Crystal, Space group, System, Functional, Calculated band gap [eV], experimental value
hexagonal Ba4Ge3S9Cl2, P6_3, -, r2SCAN0, 4.88, band gap = 2.91 eV (hexagonal)
Cu3N, Pm-3m, -, r2SCAN-L, 0.28, "optical gap = 1.92 eV (anti-ReO3, UV-vis absorption)"
pyrite-type NiS2, -, -, r2SCAN, 0.56, band gap = 0.3 eV (pyrite)
AgTaO3, R3c, on the r2SCAN structure, CAM-B3LYP, 6.53, -
Ba2InSbSe5, Cmc21, -, r2SCAN0, 2.37, band gap = 1.92 eV (powder)
Pb5S2I6, C2/m, on the r2SCAN+rVV10 structure, QSGW, 3.26, band gap = 1.73 eV (diffuse reflectance)
bixbyite Sc2O3, -, single point on the r2SCAN geometry, r2SCAN0, 6.84, band gap = 6.0 eV (approximate)
Cu2ZnSnSe4, I-42m, -, "HSE06, corrected for spin-orbit coupling", 0.61, "Cu2ZnSnSe4 (I-4): band gap = 1.05 eV (single crystal, electrolyte electroreflectance)"
orthorhombic InBiBa2S5, Cmc2_1, geometry: r2SCAN-rVV10, HSE06 with spin-orbit coupling, 2.05, "optical gap = 1.55 eV (powder, 298 K, diffuse reflectance)"
monoclinic SnCs2P2Se6, P2_1/c, geometry: r2SCAN-rVV10, HSE06, 2.71, band gap = 2.06 eV (monoclinic)
Tl3VS4, I-43m, -, "r2SCAN+rVV10, corrected for spin-orbit coupling", 2.09, band gap = 1.8 eV
tetragonal Ga4Pb4GeS12, P-42_1c, -, "HSE06, corrected for spin-orbit coupling", 2.92, band gap = 2.28 eV (optical absorption edge)
rock salt BaO, Fm-3m, -, PBEsol, 1.84, band gap = 4.2 eV (single crystal)
orthorhombic Cd4P2I3, Pbca, geometry: r2SCAN-rVV10, HSE06 with spin-orbit coupling, 2.33, -
chalcopyrite AlCuTe2, -, geometry: r2SCAN-rVV10, r2SCAN0, 3.12, band gap = 2.06 eV
orthorhombic Nb2CoO6, Pbcn, -, RPBE, 0.57, -